{"formula": "FeTiO3", "sg": "Cc", "observed": "FeTiO3 (R-3): volume 10.53 Å³/atom (diffraction)", "xc": "r²SCAN+U", "V/N [Å^3/atom]": 10.5}
{"formula": "MgSr3Zn3", "sg": "Cmcm", "xc": "r2SCAN", "V/N [Å^3/atom]": 29.6}